Formula  Space group  System  Theory  Computed bandgap energy [eV]  measured
LaYH2O4  Pm  -  HSE06  5.52  -
Hf3As2S3  P-62m  on the lattice of Hf3P2S3  PBE  0.00  -
Mg3S2Se  P-3m1  +2% biaxial strain in the (11-20) plane, other dimensions held  PW91  1.90  -
AgCrS2  R3m  -  r2SCAN  1.25  -
ZrSi2O6  C222  +3.6% equibiaxial strain in (001)  PBE0@PBE  7.43  -
ordered Ge0.5Si0.5O2  Cmmm  +2.4% equibiaxial strain in (001)  GW (G0W0@LDA)  5.11  -
MnFeIr3Ni3  P-4m2  -  PBEsol  0.00  -
MgLu4Pd2Zn  R-3m  -  PBE  0.00  -
rock-salt BaTe  -  under uniaxial strain of -1.5% in the [111] direction  PW91+SOC  1.27  -
ZrHfS3Se  P3m1  -  r²SCAN+rVV10  0.69  -
Ti2Sn2S7Se  P3m1  -  LDA  0.00  -
ordered Si0.5Ge0.5C7  Imm2  +1.5% equibiaxial strain in (100)  HSE06@PBE  2.19  -
ordered Hg0.5Zn0.5S  P3m1  -  GW (G0W0@PBE)  0.90  -
ordered Sn0.75Si0.25C  P-43m  -  optB86b-vdW  1.61  -
PtPdSi2  Pmc21  -  PW91  0.00  -
NaBr  Fm-3m  cell parameters taken from AgBr  HSE03  5.67  unstrained NaBr (rock-salt, Fm-3m): band gap = 7.5 eV (approximate)
Ga4Sb3Bi  P-4m2  -  WC  0.00  -
MoCoSi  P-62m  -  LDA  0.00  -
WTaGeSi3  P4mm  +4.5% shear strain between [100] and [001]  PBE  0.00  -
wurtzite ZnS  P63mc  -2.4% biaxial strain in the (0001) plane  LDA  1.83  unstrained ZnS (2H, P63mc): band gap = 3.91 eV (2 K, gap at Gamma)
MgZnAsCl  -  sheet, -0.5% biaxial strain in its plane  PBEsol+D3(BJ)  0.72  -
HfSnS4  P-3m1  on the lattice of HfSnSe4  PBE  1.11  -
Ba3N  P63/mcm  under uniaxial strain of +0.5% in the [0001] direction  PW91  0.00  unstrained Ba3N (P63/mcm): band gap = 0 eV (metallic, no gap)
MoSSe  P-6m2  [0001] axis strained by +1%, remaining dimensions unchanged  PBE0@PBE  1.92  MoSSe (P3m1): optical gap = 1.68 eV (film, 1 layer, photoluminescence)